Simulation summary

Q: What does r2SCAN give for Zn$_2$AgZr (space group No. 216)?
A: The D$_{calc}$ is 8.138 g cm⁻³, the average nearest-neighbor distance is 2.796 angstrom, the lattice parameter a is 6.457 angstrom and the average distance from the Zr site to its 8 nearest neighbors is 2.796 angstrom.

Q: What does HSE06 give for PtZnF6 (space group R-3, No. 148) (at the lattice parameters of PtHgF6)?
A: The theoretical min. direct gap is 3.945 eV.

Q: What does HSE06 give for Ti3Si (space group Pm-3m) (remark: doubtful)?
A: The mean magnitude of the group velocity on the Fermi surface is 2.949 10⁵ m/s.

Task: estimate the SevenNet-0 (machine-learned potential) result for rock-salt lanthanum monosulfide.
Answer: mean atomic volume 25.4 Å³/atom
Experimentally, it has a volume of 25.08 Å³/atom (diffraction).

Q: What does r2SCAN+D3(BJ) give for Mg5S2Te3 (space group I-4m2)?
A: The mean atomic volume is 28.2 Å³/atom.

Q: What does HISS+SOC give for chalcopyrite copper gallium telluride?
A: The theoretical min. direct gap is 1.551 eV.
When it is measured, the band gap is 1.23 eV (chalcopyrite).

Task: estimate the r2SCAN+D3(BJ) result for HfSn$_4$S$_4$Se$_6$ (space group No. 156) (in the unit cell of Sn$_4$GeS$_4$Se$_6$).
Answer: average nearest-neighbor distance 2.624 angstrom and average distance from the Hf site to its 6 nearest neighbors 2.609 angstrom

Task: estimate the r2SCAN result for Ti5Cu (space group Cmmm) (remark: without LO-TO splitting).
Answer: top zone-centre optical mode 268 1/cm

Q: What does PET-OMat-S (machine-learned potential) give for ZnMgSeTe (space group No. 9)?
A: The heat of formation is -0.81 eV per atom.

Q: What does DD-RSH-CAM give for Be$_6$CdS$_7$ (space group No. 160)?
A: The theoretical bandgap is 3.15 eV.

Task: estimate the r2SCAN+D3(BJ) result for InNbO$_4$ (indium niobate) (space group No. 216).
Answer: low-frequency dielectric constant 4.0

Task: estimate the TM result for Hf2GaAl3 (space group R-3m).
Answer: mean atomic volume 16.6 Å³/atom

Task: estimate the PET-OMat-S (machine-learned potential) result for RuTa$_3$ (space group No. 71) (remark: without LO-TO splitting).
Answer: top zone-centre optical mode 209 1/cm

Q: What does r2SCAN give for AlY$_3$N$_4$ (space group No. 160)?
A: The low-frequency dielectric constant is 13.1.

Q: What does PBEsol give for AuGeAs (space group P3m1)?
A: The heat of formation is 0.06 eV per atom.

Q: What does PBEsol give for monoclinic nickel diphosphide (remark: without LO-TO splitting)?
A: The top zone-centre optical mode is 461 1/cm.

Task: estimate the AM05 result for Cu$_3$AgNi (space group No. 44) (+1.5% isotropic strain within the (001) plane).
Answer: near-Fermi-level density of states (DOS, window half-width ≈ 0.2 eV) 0.437 states/eV per atom

Q: What does r2SCAN+SOC give for AgLiZr (space group No. 129)?
A: The mean atomic volume is 18.9 Å³/atom.

Task: estimate the HSE06 result for tetragonal Ru$_2$Ge$_3$ (at a pressure of 3 GPa).
Answer: mean atomic volume 14.8 Å³/atom
Experimentally, Ru2Ge3 (P-4c2) at ambient pressure has a volume of 14.76 Å³/atom (diffraction).

Task: estimate the PBEsol result for ZnCdMgO$_3$ (space group No. 156) (uniaxially strained by -0.75% along [1$\bar{1}$00]).
Answer: energy difference ΔE with respect to the unstrained lattice 0.239 meV/atom and tension-positive uniaxial stress -0.618 GPa

Task: estimate the r2SCAN result for Zn$_5$Ni$_4$Cu (space group No. 123).
Answer: theoretical bandgap 0.00 eV

Task: estimate the HISS+SOC result for AlInHgTe$_4$ (space group No. 82).
Answer: mean atomic volume 34.1 Å³/atom

Task: estimate the vdW-DF2 result for Ge$_2$BiNbO$_6$ (space group No. 146).
Answer: mean atomic volume 17.4 Å³/atom

Task: estimate the PET-OMat-S (machine-learned potential) result for ZnSn4SeTe4 (space group I4mm) (remark: without LO-TO splitting).
Answer: top zone-centre optical mode 138 1/cm

Task: estimate the PET-OMAD-S (machine-learned potential) result for ordered ZnS$_{0.5}$Se$_{0.5}$ (space group No. 115) (+2.4% isotropic strain within the (001) plane).
Answer: mean atomic volume 21.1 Å³/atom

Q: What does HSE06 give for NiPt (space group No. 166) (+1% isotropic strain within the (11$\bar{2}$0) plane)?
A: The near-Fermi-level density of states (DOS, window half-width ≈ 0.2 eV) is 0.291 states/eV per atom, the spin polarization near the Fermi level is 2.60 %, the highest spin moment of any atom is 1.185 Bohr magnetons, the energy difference ΔE with respect to the unstrained lattice is 3.413 meV/atom and the average of the two in-plane principal stresses (tension taken as positive) is 4.113 GPa.
Experiment gives unstrained Ni0.5Pt0.5 (alloy, Fm-3m) an ordered moment of 0.28 μB (for Ni, magnetic diffuse neutron scattering).

Q: What does HSE06 give for Mo$_3$Ti (space group No. 71)?
A: The near-Fermi-level density of states (DOS, window half-width ≈ 0.2 eV) is 0.448 states/eV per atom and the mean magnitude of the group velocity on the Fermi surface is 6.168 10⁵ m/s.

Task: estimate the HSE06 result for MoCo$_2$VTa$_2$ (space group No. 12).
Answer: mean atomic volume 14.0 Å³/atom

Q: What does PBEsol give for VZr$_2$C$_3$ (space group No. 164) (in the unit cell of Ta$_2$VC$_3$)?
A: The intrinsic resistivity at 300 K is 32.8 μΩ-cm.

Q: What does optB88-vdW give for BaAuSi3 (space group I4mm)?
A: The heat of formation is -0.40 eV per atom.

Task: estimate the GFN1-xTB (tight binding) result for ordered ZrS$_{0.5}$Se$_{1.5}$ (space group No. 164) (remark: doubtful: it relaxed to a cell whose proportions differ from the given one's by over 8%).
Answer: VRH shear modulus G 15.31 GPa, polycrystalline Young's modulus (Hill) 40.74 GPa, elastic constant C$_{11}$ 89.31 GPa, elastic constant C$_{12}$ 27.06 GPa and elastic constant C$_{13}$ 21.76 GPa

Task: estimate the PBEsol result for Y3PtNi2 (space group P4/mmm).
Answer: incompressibility 102 GPa